When HfZrPtS6 [P3m1] is calculated with HSE06+D3(BJ), the computed lowest direct bandgap is 1.992 eV.

When TiFe2Si [Fm-3m, #225] is calculated with DFT-HSE06, the computed lowest direct bandgap is 2.113 eV. Experiment gives TiFe2Si (full Heusler L2_1, Fm-3m) a band gap of 0.4 eV (film, 300 K, optical absorption).

We ran AK13 on BaCr2O5 [Pmmn, #59] and found that its computed lowest direct bandgap is 1.002 eV.

When SnBr2 (tin(II) bromide) [P4_2/mnm, #136] is calculated with evGW0@PBEsol, the computed lowest direct bandgap is 2.649 eV. As measured, SnBr2 (Pnma) has a band gap of 3.4 eV.

We ran HSE06+D3 on C18H12N4 [P-1, #2] (at 0.5 GPa) and found that its computed lowest direct bandgap is 2.278 eV.

When MgCd4O5 [I4/m] is calculated with DFT-HSE06, the computed lowest direct bandgap is 2.555 eV.

When Cd2Al2O5 [R3m, #160] is calculated with DFT-HSE06, the computed lowest direct bandgap is 1.979 eV.

When BaLa2PbO6 [R-3, #148] is calculated with mBJ, the computed lowest direct bandgap is 3.866 eV.

We ran DFT-r2SCAN on LiAlSiGeO6 [P2] (-0.5% biaxial strain in the (010) plane) and found that its computed lowest direct bandgap is 5.184 eV.

When C3Si [Pmma] (+1.5% biaxial strain in the (001) plane) is calculated with WC, the computed lowest direct bandgap is 0.586 eV.

We ran r2SCAN+D3(BJ) on SnPtSSe3 [P3m1, #156] (+1.5% shear strain between [0001] and [11-20]) and found that its computed lowest direct bandgap is 1.284 eV.

We ran DFT-HSE06 on SiSn [P3m1, #156] and found that its computed lowest direct bandgap is 0.918 eV and its harmonic average of the effective mass of holes over crystal directions is 0.134 m_0.

When Se [C2221] (+0.5% uniaxial strain along [100]) is calculated with GW (G₀W₀@PBE), the computed lowest direct bandgap is 1.946 eV. As measured, unstrained Se (P3221) has a smallest direct gap of 1.95 eV (at an unstated temperature).

When MgAg2F8 [I422] is calculated with LC-ωPBE, the computed lowest direct bandgap is 8.873 eV and the median of the optical transition energies is 12.69 eV.

We ran GW (G₀W₀@HSE06) on B4P3As [I-42m] (-2% uniaxial strain along [001]) and found that its computed lowest direct bandgap is 1.917 eV.

We ran rSCAN on C22H8NiO6S12 [P2_1/c, #14] (at 3 GPa) and found that its computed lowest direct bandgap is 0.619 eV.

When 3R-Lu2CCl2 (+2% uniaxial strain along [1-100]) is calculated with TASK, the computed lowest direct bandgap is 1.810 eV.

We ran HSE06+D3 on 2H β-gallium selenide (-1% uniaxial strain along [0001]) and found that its computed lowest direct bandgap is 1.868 eV, its median of the optical transition energies is 5.847 eV, its strain energy is 0.264 meV/atom and its tension-positive uniaxial stress is -0.310 GPa. Experimentally, unstrained GaSe (P63/mmc) has a smallest direct gap of 1.97 eV (powder, diffuse reflectance).

We ran DFT-HSE06 on Na2ZnGeTe4 [I-4] (on the lattice of Na2ZnSnTe4) and found that its computed lowest direct bandgap is 1.983 eV and its harmonic average of the effective mass of holes over crystal directions is 0.446 m_0.

When SrAuSe2 [C2/m, #12] is calculated with LC-ωPBE, the computed lowest direct bandgap is 5.626 eV.

We ran DFT (LDA) on C15H10O2 [P-1, #2] and found that its computed lowest direct bandgap is 1.808 eV.

We ran DFT-HSE06 on MgTa2O6 [P42/mnm] (+1.5% uniaxial strain along [110]) and found that its computed lowest direct bandgap is 4.437 eV, its harmonic average of the effective mass of holes over crystal directions is 2.015 m_0, its strain energy is 2.894 meV/atom and its tension-positive uniaxial stress is 5.371 GPa. Experimentally, unstrained MgTa2O6 (P42/mnm) has a band gap of 4.28 eV (absorption edge in optical transmission).

We ran DFT (LDA) on C10H16N2O2 [P-1, #2] (at 1 GPa) and found that its computed lowest direct bandgap is 3.025 eV.

We ran evGW@r2SCAN on BAl3P4 [Amm2] and found that its computed lowest direct bandgap is 2.078 eV.